Simulation summary

Task: estimate the HSEsol result for Ta₄InSnC₂ in P6̄m2, hexagonal.
Answer: bulk modulus 202 GPa

Q: What does PET-OMat-S (machine-learned potential) give for Y₂Pt₁₀Zn₃Ga in Amm2, orthorhombic?
A: The bulk modulus is 171 GPa.

Q: What does MACE-MPA-0 (machine-learned potential) give for NaSrCoH₆ in F4̄3m, cubic?
A: The bulk modulus is 43 GPa.

Q: What does MACE-MPA-0 (machine-learned potential) give for InAl₅AsSb₅ in P3m1, trigonal?
A: The bulk modulus is 51 GPa.

Task: estimate the MACE-MPA-0 (machine-learned potential) result for Cd₃Hg₃Se₅Te in P3m1, trigonal.
Answer: bulk modulus 38 GPa

Q: What does SOGGA give for KBaBi in F-43m?
A: The bulk modulus is 19 GPa.

Task: estimate the DFT (PBEsol) result for Ca₈Cu in Fm3̄m, cubic.
Answer: bulk modulus 20 GPa

Q: What does SevenNet-l3i5 (machine-learned potential) give for CdPt2Al in P4/mmm (on the lattice of MgPt2Al)?
A: The bulk modulus is 209 GPa.

Task: estimate the DFT (PBEsol) result for IrRu₄Ag in P3m1, trigonal (using the IrCo₄Ag cell parameters).
Answer: bulk modulus 534 GPa

Task: estimate the DFT (PBEsol) result for Ag4Cu3Al in I4/mmm.
Answer: bulk modulus 132 GPa

Q: What does DFT (r2SCAN) give for rock salt TiO?
A: The bulk modulus is 241 GPa.

Q: What does hybrid DFT (HSE06) give for V₂Co in I4/mcm, tetragonal?
A: The bulk modulus is 236 GPa.

Task: estimate the DFT (r2SCAN) result for Cd₂Hg₂STe₃ in P3m1, trigonal.
Answer: bulk modulus 42 GPa

Task: estimate the PET-OMat-S (machine-learned potential) result for Ni₅CdAs in P4/mmm, tetragonal.
Answer: bulk modulus 151 GPa

When Ca2SiO4 (P21/c) at ambient pressure is measured, the bulk modulus is 103 GPa (powder).
Q: What does vdW-DF3-opt2 give for Ca₂SiO₄ in I4/mmm, tetragonal (at 16 GPa)?
A: The bulk modulus is 236 GPa.

Q: What does DFT (r2SCAN) give for Rh₄AgCu in Amm2, orthorhombic?
A: The bulk modulus is 214 GPa.